DFT results

When Co$_{2}$NiPt$_{2}$ in R3m (in the Co$_{2}$NiAl$_{2}$ lattice) is calculated with HSE12, the calculated band gap is 0.00 eV.

When Ca2Si3O8 in C2/m (+1% biaxial strain in the (001) plane) is calculated with PET-OMat-S (machine-learned potential), the elastic strain energy is 1.363 meV atom⁻¹ and the direction-averaged in-plane stress σ$_{ip}$ (positive for tension) is 2.016 GPa.

When Fe$_{3}$Co$_{3}$Ni$_{4}$ in P3m1 is calculated with r2SCAN+rVV10, the density of electronic states g(E) within roughly 0.2 eV on either side of the Fermi level is 0.824 states/eV per atom, the near-E$_{F}$ spin polarization is -67.86 % and the maximum local spin moment is 2.876 Bohr magnetons.

We ran DFT (r2SCAN) on PbTa$_{6}$C$_{3}$Ge$_{4}$ in R3m and found that its mass per unit volume is 10.66 g cm⁻³, its nearest-neighbor distance averaged over all atoms is 2.283 Å, its cell parameter a is 3.217 Å, its c-axis lattice parameter is 84.49 Å and its avg. 1NN shell distance (Ta site) is 2.426 Å.

We ran DFT (r2SCAN) on CrCo$_{2}$Ni$_{9}$ in P4/mmm and found that its density of electronic states g(E) within roughly 0.4 eV on either side of the Fermi level is 1.068 states/eV per atom, its near-E$_{F}$ spin polarization is -36.47 % and its maximum local spin moment is 2.761 Bohr magnetons.

When LuAl2 in P6/mmm is calculated with PET-MAD-S 1.6 (machine-learned potential), the mean atomic volume is 19.7 Å³/atom.

We ran EAM (force field) on TiAuAl in P6$_{3}$/mmc (ε$_{biax}$ = +0.75% in the (10$\bar{1}$0) plane) and found that its elastic strain energy is 0.860 meV atom⁻¹ and its direction-averaged in-plane stress σ$_{ip}$ (positive for tension) is 1.018 GPa.

When CaCu5-type YCo$_{5}$ (-2% strain applied along the [11$\bar{2}$0] axis) is calculated with SevenNet-0 (machine-learned potential), the mean atomic volume is 13.8 Å³/atom. In the lab, unstrained YCo5 (P6/mmm) shows a volume of 14.06 Å³/atom (diffraction).

We ran hybrid DFT (HSE06) on Al$_{3}$In$_{3}$P$_{2}$N$_{3}$Sb in Pmm2 and found that its density of electronic states g(E) within roughly 0.4 eV on either side of the Fermi level is 0.162 states/eV per atom.

We ran DFT (PBEsol) on Eu$_{2}$Zn$_{2}$SiGe in P$\bar{6}$m2 and found that its cell parameter a is 4.231 Å, its c-axis lattice parameter is 8.146 Å, its mass per unit volume is 7.041 g cm⁻³ and its nearest-neighbor distance averaged over all atoms is 2.685 Å.

When zinc metasilicate (ZnSiO$_{3}$) in Ibam (uniaxial strain ∥ [001]: +2%, transverse dimensions constant) is calculated with DFT (r2SCAN), the frequency of the lowest Γ-point optical mode (negative values denote imaginary frequencies) is 33.84 cm⁻¹, the average ε$_{∞}$ is 2.585 and the orientationally averaged refractive index in the long-wavelength limit is 1.608. As measured, unstrained ZnSiO3 (amorphous) has a refractive index of 1.65 (at 589 nm).

When RuCo$_{4}$Ga$_{3}$ in P4/mmm is calculated with PET-OMat-S (machine-learned potential), the incompressibility is 181 GPa.

We ran DFT (PBEsol) on MgCd2ZnSe4 in P-42m and found that its m$_{h}$* (harmonic average over directions) is 0.249 m₀, its G$_{VRH}$ is 17.63 GPa, its VRH-averaged elastic modulus E is 47.69 GPa, its elastic stiffness c11 is 68.85 GPa and its elastic stiffness c12 is 46.89 GPa.

We ran hybrid DFT (HSE06) on TiWIr$_{6}$ in P$\bar{6}$m2 and found that its mean atomic volume is 14.2 Å³/atom.

We ran DFT (PBEsol) on ScTaPt$_{4}$Ga$_{2}$ in P$\bar{6}$m2 (at 6 GPa) and found that its calculated band gap is 0.00 eV.

When WV$_{2}$S$_{2}$Se$_{4}$ in P3m1 ([11$\bar{2}$0]–[1$\bar{1}$00] shear strain: +1.5%) is calculated with rev-vdW-DF2, the density of electronic states g(E) within roughly 0.2 eV on either side of the Fermi level is 0.319 states/eV per atom, the near-E$_{F}$ spin polarization is -6.19 %, the maximum local spin moment is 0.804 Bohr magnetons, the elastic strain energy is 0.821 meV atom⁻¹ and the shear stress σ$_{s}$ is 0.879 GPa.

When C9H5F3MoO3 in P1 is calculated with rVV10, the mean atomic volume is 11.7 Å³/atom. Experimentally, it has a volume of 12.06 Å³/atom (123 K, diffraction).

We ran rev-vdW-DF2 on 3R-niobium disulfide in R3m (+3% strain applied along the [11$\bar{2}$0] axis) and found that its mean Fermi speed is 2.254 10⁵ m/s, its elastic strain energy is 7.452 meV atom⁻¹ and its uniaxial tensile stress (negative in compression) is 4.139 GPa.

When arsenic trisulfide (As$_{2}$S$_{3}$) in P2$_{1}$/m is calculated with DFT (PBEsol), the mean atomic volume is 21.3 Å³/atom. When As2S3 (P21/c) is measured, the volume is 23.14 Å³/atom (diffraction).

When C$_{14}$H$_{6}$Mn$_{2}$O$_{6}$ in P$\bar{1}$ (at 1.5 GPa) is calculated with HSE06+D3, the mean atomic volume is 11.0 Å³/atom. In experiments on C14H6Mn2O6 (P-1) at ambient pressure, the volume is 12.14 Å³/atom (150 K, diffraction).

We ran PET-MAD-S 1.6 (machine-learned potential) on Sc$_{2}$YSe in R3m and found that its enthalpy of formation is -0.86 eV/atom.

When CaCu2Zn3O6 in P31m is calculated with BLYP, the calculated band gap is 0.00 eV.

When CrFe$_{2}$Ru in I4/mmm is calculated with DFT (PBEsol) (remark: doubtful), the elastic stiffness c12 is 223.0 GPa, the elastic stiffness c13 is 168.2 GPa, the elastic stiffness c33 is 371.1 GPa, the elastic stiffness c44 is 197.3 GPa, the maximum local spin moment is 1.095 Bohr magnetons and the ν$_{VRH}$ is 0.249.

We ran rMS-RPBEl on ZrTiFe$_{2}$Ir$_{2}$Ga$_{2}$ in P$\bar{4}$m2 and found that its mean atomic volume is 14.0 Å³/atom.